Simulation summary

1. MgPb3I8 (magnesium lead iodide) (space group P2/m): PBE+D3(BJ) computed minimum vertical band gap 2.545 eV
2. Sb2SSeTe (space group R3m), sheet, 3 layers: HSE06@PBE computed minimum vertical band gap 0.610 eV
3. In2GaAlP4 (indium gallium aluminum phosphide) (space group Cm), (010) surface plane, d_slab = 8.0 Å: HSE06@PBE computed minimum vertical band gap 2.572 eV
4. Bi2Te2S (space group R3m), freestanding sheet, N = 3 layers: PBE+D3(BJ) (remark: doubtful: the gap is so narrow that the bands may be crossed or inverted) computed minimum vertical band gap 0.072 eV [observed: bulk Bi2Te2S (R-3m): band gap = 0.22 eV (polycrystal, from the Seebeck coefficient against temperature)]
5. orthorhombic ZnSb(010), d_slab = 3.9 Å: HSE06@PBE computed minimum vertical band gap 1.749 eV
6. wurtzite GaSb(10-10) (space group P6_3mc), d_slab = 11.2 Å: HSE06@PBE computed minimum vertical band gap 1.222 eV [observed: GaSb (P63mc): band gap = 0.84 eV (nanostructure, monochromated valence EELS onset)]
7. BP (space group P6_3/mmc): r²SCAN (remark: doubtful: the gap is so narrow that the bands may be crossed or inverted) computed minimum vertical band gap 0.209 eV [observed: BP (F-43m): smallest direct gap = 4.25 eV (film, photo- and electroreflectance)]
8. CdHgS2 (space group R3m), (11-20) surface, 4.1 Å film: HSE06@PBE computed minimum vertical band gap 2.490 eV